ordered Ge$_{0.75}$Si$_{0.25}$O$_2$ in #148, (10-10) biaxial strain, ε = -2% / HSE06@PBE / calculated smallest valence-to-conduction band gap at the same k-point: 3.862 eV
GaInSSe in #156, (0001) biaxial strain, ε = +1.2% / PBE+D3(BJ) / calculated smallest valence-to-conduction band gap at the same k-point: 0.466 eV
AlGaCu$_2$O$_4$ in #58, (001) biaxial strain, ε = -4.5% / HSEsol / calculated smallest valence-to-conduction band gap at the same k-point: 3.452 eV
WSeTe in #187 / HSE06@PBE / calculated smallest valence-to-conduction band gap at the same k-point: 1.069 eV
ZnCaSeTe in #160, at p = 3 GPa / DFT-PBE / calculated smallest valence-to-conduction band gap at the same k-point: 1.449 eV
GeSi2O6 in C222 / SCAN / calculated smallest valence-to-conduction band gap at the same k-point: 4.917 eV
As$_3$N$_5$ in #44, (100) biaxial strain, ε = -1.2% / DFT (LDA) / calculated smallest valence-to-conduction band gap at the same k-point: 1.631 eV
WMoS2Se2 in P3m1, +1% uniaxial strain along [11-20] / HSE06@PBE / calculated smallest valence-to-conduction band gap at the same k-point: 2.066 eV; vs observed: WMoS2Se2 (alloy, P63/mmc): optical gap 1.74 eV (nanostructure, UV-Vis absorbance)
Hf$_2$LaNaO$_6$ in #38, at p = 4 GPa / HSE06@PBE / calculated smallest valence-to-conduction band gap at the same k-point: 5.851 eV
Al$_4$PAsSb$_2$ in #156 / DFT-HSE06 / calculated smallest valence-to-conduction band gap at the same k-point: 0.921 eV
Ge$_5$HfN$_8$ in #82 / PBE0@PBE / calculated smallest valence-to-conduction band gap at the same k-point: 3.476 eV
Cd$_2$MgS$_2$Se in #156 / HSE06@PBE / calculated smallest valence-to-conduction band gap at the same k-point: 1.948 eV
SnCdO$_2$ in #99 / PBE+D3(BJ) / calculated smallest valence-to-conduction band gap at the same k-point: 1.108 eV
cubic cadmium selenide in #216, at p = 8 GPa / DFT-HSE06 / calculated smallest valence-to-conduction band gap at the same k-point: 1.526 eV; vs observed: CdSe (zincblende, F-43m) at ambient pressure: band gap 1.67 eV
HfZrS2Se2 in P-3m1 / HSE06@PBE / calculated smallest valence-to-conduction band gap at the same k-point: 1.739 eV
α-GaPO4 in P3121, +1% biaxial strain in the (0001) plane / HSE06@PBE / calculated smallest valence-to-conduction band gap at the same k-point: 6.410 eV; vs observed: unstrained GaPO4 (P3121): band gap 7.1 eV
wurtzite indium(III) phosphide in #186 / DFT-r2SCAN / calculated smallest valence-to-conduction band gap at the same k-point: 1.336 eV; vs observed: InP (P63mc): band gap 1.42 eV (nanostructure, 300 K, photoluminescence)
HfSiC2 in P63mc, at 7.5 GPa / WC / calculated smallest valence-to-conduction band gap at the same k-point: 0.971 eV
ZnTe in F-43m, +2% biaxial strain in the (111) plane, other dimensions held / GLLB-SC / calculated smallest valence-to-conduction band gap at the same k-point: 1.436 eV; vs observed: unstrained ZnTe (F-43m): band gap 2.26 eV (bulk)
TiZrGe$_4$O$_{12}$ in #5, applied [001]–[010] shear of +3.6% / WC / calculated smallest valence-to-conduction band gap at the same k-point: 3.113 eV
strontium bromide iodide (SrIBr) in #129, at p = 1 GPa / PBE+D3(BJ) / calculated smallest valence-to-conduction band gap at the same k-point: 3.096 eV; vs observed: SrIBr (Pnma) at ambient pressure: optical gap 5.7 eV (78 K)
Zr2As3PS12 in Pm, +2.25% shear strain between [001] and [010] / PBE0@PBE / calculated smallest valence-to-conduction band gap at the same k-point: 2.677 eV
GaIn3PSb2As in Pm / DFT-r2SCAN (remark: doubtful: the gap is so narrow that the bands may be crossed or inverted) / calculated smallest valence-to-conduction band gap at the same k-point: 0.129 eV
Al$_2$GaInAs$_3$Sb in #4, at p = 4.5 GPa / DFT-HSE06 / calculated smallest valence-to-conduction band gap at the same k-point: 1.596 eV